formula & symmetry & functional & result & expt. \\
\hline
rock-salt CdTe & - & DFT-PBEsol & volume 26.6 Å³/atom & CdTe (F-43m): volume 34.01 Å³/atom (diffraction) \\
HfW2Si6 & C2/m & DFT-PBEsol & E_f -0.45 eV atom⁻¹ & - \\